DFT results

HSE06 predicts that Cl substituting for Br in RbZn2BO3Br2 (space group R32) (1 in 8) has a calculated largest spacing between adjacent energy levels near the Fermi level of 5.382 eV and a calculated gap between the highest occupied and lowest unoccupied levels of 5.382 eV. Measurements on undoped RbZn2BO3Br2 (R32) find an optical gap of 5.79 eV (UV absorption edge).

r2SCAN+rVV10 gives neutral indium on the potassium site (site 1 of 2) in K3In2Br5 (space group I4/mmm, no. 139) (30-atom host supercell) a calculated largest spacing between adjacent energy levels near the Fermi level of 1.936 eV and a calculated gap between the highest occupied and lowest unoccupied levels of 1.936 eV.

DD-PBE0 gives ScNi2AsO6 (space group R3, no. 146) a calculated largest spacing between adjacent energy levels near the Fermi level of 3.188 eV, a calculated gap between the highest occupied and lowest unoccupied levels of 3.188 eV and a highest spin magnetic moment among all atomic sites of 1.614 μ_B.

HSE06 gives ordered Sn0.1Ge0.3Si0.6 (space group I-4m2, no. 119) a calculated largest spacing between adjacent energy levels near the Fermi level of 0.830 eV and a calculated gap between the highest occupied and lowest unoccupied levels of 0.830 eV.

r2SCAN gives neutral interstitial bismuth in CsLiTlBi (space group R3m, no. 160) (32-atom host supercell) a calculated largest spacing between adjacent energy levels near the Fermi level of 0.431 eV and a calculated gap between the highest occupied and lowest unoccupied levels of 0.000 eV.

HSE06 predicts that scheelite-type lanthanum orthoarsenate has a calculated largest spacing between adjacent energy levels near the Fermi level of 6.352 eV and a calculated gap between the highest occupied and lowest unoccupied levels of 6.352 eV.

HSE06 predicts that N substituting for S (site 3 of 9) in a sheet of Hf3Zr2S9Te (1 in 18) has a calculated largest spacing between adjacent energy levels near the Fermi level of 0.307 eV and a calculated gap between the highest occupied and lowest unoccupied levels of 0.000 eV.

HSE06 gives neutral cadmium on the mercury site (site 1 of 2) in Cd2Hg2ZnS5 (space group Cm, no. 8) (50-atom host supercell) a calculated largest spacing between adjacent energy levels near the Fermi level of 1.518 eV and a calculated gap between the highest occupied and lowest unoccupied levels of 1.518 eV.

PBEsol predicts that tetragonal strontium molybdate(VI) (remark: doubtful: it relaxed to a cell whose proportions differ from the given one's by over 8%) has a calculated largest spacing between adjacent energy levels near the Fermi level of 3.694 eV and a calculated gap between the highest occupied and lowest unoccupied levels of 3.694 eV.

DSH gives a neutral N vacancy in CsNiC2N2Br (space group I4/mmm) (28-atom cell) a calculated largest spacing between adjacent energy levels near the Fermi level of 3.422 eV, a calculated gap between the highest occupied and lowest unoccupied levels of 3.422 eV, a total spin moment per cell of 5 μ_B and a highest spin magnetic moment among all atomic sites of 1.809 μ_B.

evGW0@r2SCAN predicts that PbCd2Hg2Se5 (space group P1, no. 1) (remark: doubtful: the k-mesh, or the interpolation on it, may be too coarse) has a calculated largest spacing between adjacent energy levels near the Fermi level of 1.443 eV and a calculated gap between the highest occupied and lowest unoccupied levels of 1.443 eV.

HSE06 gives zirconium-site scandium in ZrNb3O6 (space group R-3, no. 148) (1/4 substitution) a calculated largest spacing between adjacent energy levels near the Fermi level of 1.072 eV, a calculated gap between the highest occupied and lowest unoccupied levels of 0.776 eV, a total spin moment per cell of 1 μ_B and a highest spin magnetic moment among all atomic sites of 0.166 μ_B.

r2SCAN predicts that copper-site platinum in orthorhombic copper metagermanate (1/6 substitution) (remark: not the ground state) has a calculated largest spacing between adjacent energy levels near the Fermi level of 0.784 eV and a calculated gap between the highest occupied and lowest unoccupied levels of 0.784 eV. When undoped CuGeO3 (Pmma) is measured, the optical gap is 3.5 eV (roughly, at an unstated temperature, from the absorption edge).

HSE06 gives a neutral oxygen vacancy defect (site 2 of 3) in PbSnO3 (lead metastannate) (space group C2/c, no. 15) (40-atom host supercell) a calculated largest spacing between adjacent energy levels near the Fermi level of 2.161 eV and a calculated gap between the highest occupied and lowest unoccupied levels of 2.161 eV. As measured, undoped PbSnO3 (Fd-3m) has a band gap of 2.8 eV (powder, UV-vis diffuse reflectance).

HSE06 gives a neutral strontium vacancy defect in Sr2RuAlO6 (space group Fm-3m, no. 225) (40-atom host supercell) (remark: not the ground state) a calculated largest spacing between adjacent energy levels near the Fermi level of 1.114 eV, a calculated gap between the highest occupied and lowest unoccupied levels of 0.000 eV, a total spin moment per cell of 10 μ_B and a highest spin magnetic moment among all atomic sites of 1.806 μ_B.

B1WC predicts that titanium-site cerium in tetragonal lead(II) titanate (space group P4mm, no. 99) (doped with 12.5% cerium) has a calculated largest spacing between adjacent energy levels near the Fermi level of 2.769 eV and a calculated gap between the highest occupied and lowest unoccupied levels of 2.769 eV.

r2SCAN0 predicts that stannite Cu2CdGeSe4 (space group I-42m) (remark: doubtful) has a calculated largest spacing between adjacent energy levels near the Fermi level of 1.681 eV. As measured, it has a band gap of 1.14 eV (powder, external quantum efficiency edge).

HSE06 predicts that ordered Hg0.125Zn0.875Se (space group Pm, no. 6) has a calculated largest spacing between adjacent energy levels near the Fermi level of 1.752 eV and a calculated gap between the highest occupied and lowest unoccupied levels of 1.752 eV.

HSE06 predicts that silver-site gold in monoclinic disilver carbonate (1/12 substitution) has a calculated largest spacing between adjacent energy levels near the Fermi level of 2.078 eV and a calculated gap between the highest occupied and lowest unoccupied levels of 2.078 eV. In the lab, undoped Ag2CO3 (monoclinic, P21/m) shows a band gap of 2.5 eV.

HSE06 predicts that a neutral arsenic vacancy defect (site 1 of 2) in LiAs (lithium monoarsenide) (space group P21/c, no. 14) (32-atom host supercell) has a calculated largest spacing between adjacent energy levels near the Fermi level of 0.487 eV and a calculated gap between the highest occupied and lowest unoccupied levels of 0.000 eV.

HSE03 predicts that bromine-site tellurium in CuGaBr4 (space group I-4, no. 82) (1/20 substitution) has a calculated largest spacing between adjacent energy levels near the Fermi level of 1.736 eV, a calculated gap between the highest occupied and lowest unoccupied levels of 1.286 eV and a total spin moment per cell of 1 μ_B.

TPSSh predicts that stannite Cu2ZnSiTe4 (space group I-42m) has a calculated largest spacing between adjacent energy levels near the Fermi level of 0.904 eV and a calculated gap between the highest occupied and lowest unoccupied levels of 0.904 eV. Experiment gives it a band gap of 1.47 eV (tetragonal).

HSE06 gives P substituting for Te (site 4 of 5) in Ge6STe5 (space group P1) (1 in 10) a calculated largest spacing between adjacent energy levels near the Fermi level of 0.224 eV and a calculated gap between the highest occupied and lowest unoccupied levels of 0.000 eV.

HSE06 gives oxygen-site fluorine (4-fold site) in Ba3Fe2O5Br2 (space group I213, no. 199) (1/10 substitution) (remark: not the ground state) a calculated largest spacing between adjacent energy levels near the Fermi level of 1.556 eV, a calculated gap between the highest occupied and lowest unoccupied levels of 1.297 eV, a total spin moment per cell of 19 μ_B and a highest spin magnetic moment among all atomic sites of 4.091 μ_B.

HSE06+D3(BJ) gives KSnFI2 (space group P21/m, no. 11) a calculated largest spacing between adjacent energy levels near the Fermi level of 3.346 eV and a calculated gap between the highest occupied and lowest unoccupied levels of 3.346 eV.

r2SCAN gives Sb substituting for Si in Ca3SiO (space group Pm-3m) (1 in 7) a calculated largest spacing between adjacent energy levels near the Fermi level of 0.265 eV and a calculated gap between the highest occupied and lowest unoccupied levels of 0.000 eV. In the lab, undoped Ca3SiO (Pnma) shows a band gap of 0.87 eV (powder, diffuse reflectance).

CAM-B3LYP predicts that In7AlP2As6 (space group Pmm2, no. 25) has a calculated largest spacing between adjacent energy levels near the Fermi level of 3.237 eV and a calculated gap between the highest occupied and lowest unoccupied levels of 3.237 eV.

HSE12s predicts that neutral selenium on the platinum site (next to 6 Se) in Sn2Pt2SSe7 (space group P1, no. 1) (36-atom host supercell) has a calculated largest spacing between adjacent energy levels near the Fermi level of 1.085 eV and a calculated gap between the highest occupied and lowest unoccupied levels of 1.085 eV.

HSE06 predicts that a neutral magnesium vacancy defect in SrMg2WN4 (space group Pmn21, no. 31) (32-atom host supercell) has a calculated largest spacing between adjacent energy levels near the Fermi level of 2.893 eV, a calculated gap between the highest occupied and lowest unoccupied levels of 0.427 eV, a total spin moment per cell of 2 μ_B and a highest spin magnetic moment among all atomic sites of 0.476 μ_B.

PBEsol predicts that lithium-site cadmium in RbLiMoO4 (lithium rubidium molybdate) (space group Cc, no. 9) (1/4 substitution) has a calculated largest spacing between adjacent energy levels near the Fermi level of 3.358 eV and a calculated gap between the highest occupied and lowest unoccupied levels of 0.281 eV.

CAM-B3LYP gives Fr2LiYAt6 (space group I4/mmm) a calculated largest spacing between adjacent energy levels near the Fermi level of 6.003 eV and a calculated gap between the highest occupied and lowest unoccupied levels of 6.003 eV.

MS1 predicts that a neutral arsenic vacancy defect (site 4 of 4) in InAl5As6 (space group R3, no. 146) (24-atom host supercell) (remark: doubtful) has a calculated largest spacing between adjacent energy levels near the Fermi level of 0.487 eV.